crystal & space group & case & method & volume [Å³/atom] & expt. \\
\hline
AgCuIr$_{2}$Ni$_{12}$ & Cmmm & - & GGA-PBEsol & 11.4 & - \\
C$_{20}$H$_{20}$F$_{6}$O$_{4}$PS$_{12}$ & P$\bar{1}$ & at 1.5 GPa & rVV10 & 10.9 & C20H20F6O4PS12 (P-1) at ambient pressure: volume = 12.20 Å³/atom (293 K, diffraction) \\
BiCu$_{2}$LaO$_{2}$Se$_{2}$ & Cmm2 & - & GGA-PBEsol & 17.2 & - \\
In7As3Sb4 & R3 & - & GGA-PBEsol & 31.8 & - \\
Co$_{2}$Ni$_{5}$Sn & I4/mmm & - & r²SCAN & 11.6 & - \\
Cd$_{2}$GeNa$_{2}$Sn & P$\bar{6}$m2 & - & r²SCAN & 23.6 & - \\
SSe$_{3}$TaV & P3m1 & - & r2SCAN+rVV10 & 20.8 & - \\
cubic LaAlO3 & Pm-3m & - & r²SCAN & 10.8 & volume = 11.11 Å³/atom (diffraction) \\